DFT results

When NiAs-type BaO (P63/mmc before relaxation) is calculated with PET-OMAD-S (machine-learned potential), the shear modulus (Hill average) is 28.12 GPa, the Young's modulus (Hill average) is 74.56 GPa, the energy relative to the rocksalt structure is 3.28 meV/atom, the Poisson's ratio (Hill average) is 0.326, the longitudinal speed of sound in a polycrystal is 4.149 km/s and the transverse speed of sound in a polycrystal is 2.110 km/s. In the lab, BaO (Fm-3m) shows a shear modulus of 35.4 GPa. In the lab, BaO (rock salt, Fm-3m) shows a Poisson's ratio of 0.256 (single crystal, 298 K, Hill average from single-crystal constants, ultrasonic pulse), a longitudinal speed of sound of 4.489 km/s (280 K, adiabatic, Hill average of single-crystal constants, ultrasonic pulse) and a transverse speed of sound of 2.436 km/s (single crystal, 298 K, Hill average from single-crystal constants, ultrasonic pulse). We ran MACE-MPA-0 (machine-learned potential) on Ba3Ti2Se6 (I4/mmm) and found that its shear modulus (Hill average) is 18.98 GPa, its Young's modulus (Hill average) is 48.94 GPa, its elastic constant C11 is 64.50 GPa, its elastic constant C12 is 31.46 GPa, its elastic constant C13 is 21.62 GPa and its elastic constant C33 is 69.81 GPa. When tetragonal Ta2MoPd (P4/mmm, No. 123) is calculated with EAM (force field), the shear modulus (Hill average) is 64.24 GPa, the Young's modulus (Hill average) is 175.2 GPa, the elastic constant C11 is 266.3 GPa, the elastic constant C12 is 182.0 GPa, the elastic constant C13 is 191.5 GPa and the elastic constant C33 is 260.6 GPa. We ran PET-OMAD-S (machine-learned potential) on rhombohedral K4CdAsP (R3m, No. 160) and found that its shear modulus (Hill average) is 7.58 GPa, its Young's modulus (Hill average) is 19.61 GPa, its highest zone-centre vibration of the computed cell is 333.4 cm⁻¹, its energy of mixing from K4CdAs2 and K4CdP2 in the R-3m structure is 0.924 meV/atom, its Poisson's ratio (Hill average) is 0.294 and its longitudinal speed of sound in a polycrystal is 3.252 km/s. When Hf2Ta3Rh (R-3m) is calculated with SevenNet-l3i5 (machine-learned potential), the shear modulus (Hill average) is 31.37 GPa, the Young's modulus (Hill average) is 88.35 GPa, the elastic constant C11 is 207.5 GPa, the elastic constant C12 is 131.3 GPa, the elastic constant C13 is 137.6 GPa and the elastic constant C33 is 215.4 GPa. When Nb2W2TiC5 (P3m1) is calculated with PET-OMat-S (machine-learned potential), the shear modulus (Hill average) is 129.2 GPa, the Young's modulus (Hill average) is 337.9 GPa, the elastic constant C11 is 502.7 GPa, the elastic constant C12 is 174.1 GPa, the elastic constant C13 is 151.9 GPa and the elastic constant C33 is 686.7 GPa. When cubic Hf2TiAl (Fm-3m, No. 225) is calculated with PET-OMat-S (machine-learned potential), the shear modulus (Hill average) is 27.26 GPa, the Young's modulus (Hill average) is 75.10 GPa, the elastic constant C11 is 111.7 GPa, the elastic constant C12 is 97.19 GPa, the elastic constant C44 is 60.46 GPa and the Poisson's ratio (Hill average) is 0.377. We ran PET-MAD-S 1.6 (machine-learned potential) on Y2PtCuAl4 (Amm2) and found that its shear modulus (Hill average) is 52.88 GPa, its Young's modulus (Hill average) is 131.9 GPa, its Poisson's ratio (Hill average) is 0.247, its longitudinal speed of sound in a polycrystal is 5.086 km/s, its transverse speed of sound in a polycrystal is 2.948 km/s and its elastic Debye temperature is 367.8 K.